First-principles data

In4Al3As2Sb5 (R3m), +3% uniaxial strain along [0001], other dimensions held
functional: r2SCAN
remark: without LO-TO splitting
highest phonon wavenumber at q = 0 (without LO–TO splitting): 333 cm-1

In₂GaF₅ (No. 107), +2% [110] uniaxial strain
functional: LDA
remark: without LO-TO splitting
highest phonon wavenumber at q = 0 (without LO–TO splitting): 580 cm-1

PbSi5C6 (P-4m2)
functional: r2SCAN
remark: without LO-TO splitting
highest phonon wavenumber at q = 0 (without LO–TO splitting): 897 cm-1

ordered Sc₀.₅Al₀.₅N (No. 129), at a pressure of 3 GPa
functional: r2SCAN
remark: without LO-TO splitting
highest phonon wavenumber at q = 0 (without LO–TO splitting): 814 cm-1

In₂SeCl₄ (No. 139)
functional: PBEsol
remark: without LO-TO splitting
highest phonon wavenumber at q = 0 (without LO–TO splitting): 259 cm-1

Ta₃W₅ (No. 229)
functional: HSE06
remark: without LO-TO splitting
highest phonon wavenumber at q = 0 (without LO–TO splitting): 211 cm-1

ZrTaW₂Ge₂ (No. 99), in the unit cell of ZrTaV₂Ge₂
functional: HSE06
remark: without LO-TO splitting
highest phonon wavenumber at q = 0 (without LO–TO splitting): 305 cm-1

wurtzite SiGe (P63mc), at 4 GPa
functional: Tersoff (force field)
remark: without LO-TO splitting
highest phonon wavenumber at q = 0 (without LO–TO splitting): 471 cm-1
lab value: Si0.5Ge0.5 (diamond-type random alloy, Fd-3m): highest zone-centre phonon 490 cm⁻¹ (film, 300 K, Raman scattering)

rock-salt MgSe, -4.5% [111] uniaxial strain
functional: LDA
remark: without LO-TO splitting
highest phonon wavenumber at q = 0 (without LO–TO splitting): 210 cm-1

In₂Ga₂As₃Sb (No. 156), uniaxially strained by +1.6% along [1-100], zero transverse strain
functional: GFN1-xTB (tight binding)
remark: without LO-TO splitting
highest phonon wavenumber at q = 0 (without LO–TO splitting): 241 cm-1

Fe₃Al (No. 225), +2% biaxial strain in (001), no Poisson relaxation
functional: PBEsol
remark: without LO-TO splitting
highest phonon wavenumber at q = 0 (without LO–TO splitting): 348 cm-1

TaPd2 (Immm)
functional: HSE06
remark: without LO-TO splitting
highest phonon wavenumber at q = 0 (without LO–TO splitting): 209 cm-1

NaIn2GaCl4 (P2/m)
functional: MACE-MPA-0 (machine-learned potential)
remark: without LO-TO splitting
highest phonon wavenumber at q = 0 (without LO–TO splitting): 145 cm-1

Pb₅SnS₂Te₄ (No. 6), under biaxial strain of -3.6% in the (100) plane
functional: PBEsol
remark: without LO-TO splitting
highest phonon wavenumber at q = 0 (without LO–TO splitting): 191 cm-1

CsMgBeBr₅ (No. 1), in the unit cell of CsMgBeCl₅
functional: HSE06
remark: without LO-TO splitting
highest phonon wavenumber at q = 0 (without LO–TO splitting): 563 cm-1

LiSr₂AgO₄ (No. 123)
functional: rVV10
remark: without LO-TO splitting
highest phonon wavenumber at q = 0 (without LO–TO splitting): 544 cm-1

SrHfO3 (R-3), +1% biaxial strain in the (0001) plane
functional: r2SCAN
remark: without LO-TO splitting
highest phonon wavenumber at q = 0 (without LO–TO splitting): 653 cm-1

Ga₃AlPAs₃ (No. 160), under biaxial strain of +1.2% in the (11-20) plane
functional: r2SCAN
remark: without LO-TO splitting
highest phonon wavenumber at q = 0 (without LO–TO splitting): 375 cm-1

SiC (No. 38)
functional: PET-OMat-S (machine-learned potential)
remark: without LO-TO splitting
highest phonon wavenumber at q = 0 (without LO–TO splitting): 772 cm-1
lab value: SiC (3-layer polytype, F-43m): highest zone-centre phonon 795 cm⁻¹ (Raman)

Hf₂VMoGa₂ (No. 115)
functional: HSE06
remark: without LO-TO splitting
highest phonon wavenumber at q = 0 (without LO–TO splitting): 278 cm-1

Sc₃CdGa₂ (No. 123)
functional: PET-OMAD-S (machine-learned potential)
remark: without LO-TO splitting
highest phonon wavenumber at q = 0 (without LO–TO splitting): 222 cm-1

HgO (P3221)
functional: PBEsol
remark: without LO-TO splitting
highest phonon wavenumber at q = 0 (without LO–TO splitting): 582 cm-1

Ti₃NbNi₂ (No. 42)
functional: PET-OMat-S (machine-learned potential)
remark: without LO-TO splitting
highest phonon wavenumber at q = 0 (without LO–TO splitting): 313 cm-1

Mo₅W (No. 12)
functional: PBEsol
remark: without LO-TO splitting
highest phonon wavenumber at q = 0 (without LO–TO splitting): 269 cm-1